Calculated properties

Task: estimate the PBE+D3(BJ) result for VPt2Se6 in P-3m1.
Answer: computed band gap Eg 0.00 eV

Task: estimate the PBE result for shandite-type Ni₃Sn₂S₂ (pressure: 10 GPa).
Answer: computed band gap Eg 0.00 eV
In the lab, Ni3Sn2S2 (R-3m) at ambient pressure shows a band gap of 0 eV (metallic, no gap).

Task: estimate the PBEsol result for Ni (-1% isotropic strain within the (111) plane).
Answer: computed band gap Eg 0.00 eV
As measured, unstrained Ni (Fm-3m) has a band gap of 0 eV (a metal, no gap).

Task: estimate the PBEsol result for Sr3Ca3Au2Hg2 in Amm2 (+2% biaxial strain in the (001) plane, other dimensions held).
Answer: computed band gap Eg 0.00 eV

Q: What does PBEsol+D3(BJ) give for Al2 S3 in R3̄c?
A: The computed band gap Eg is 2.35 eV.
When Al2 S3 (α, P61) is measured, the band gap is 4.1 eV (300 K).

Task: estimate the B3LYP result for Al1 O3 Sc1 in P3m1 (pressure: 4.5 GPa).
Answer: computed band gap Eg 6.06 eV

Task: estimate the PBEsol result for SnGeSeTe in P4mm (+3% uniaxial strain along [100], other dimensions held).
Answer: computed band gap Eg 0.00 eV

Task: estimate the HSE06@PBE result for InBAlN3 in P21 (-2.4% uniaxial strain along [010]).
Answer: computed band gap Eg 3.49 eV